β-sodium disulfide, ε_biax = +2% in the (0001) plane by DFT-PBEsol (remark: without LO-TO splitting) → highest-frequency Γ mode without LO–TO splitting 443 1/cm; vs experimental value: unstrained NaS (P63/mmc): highest zone-centre phonon = 450 cm⁻¹ (powder, Raman)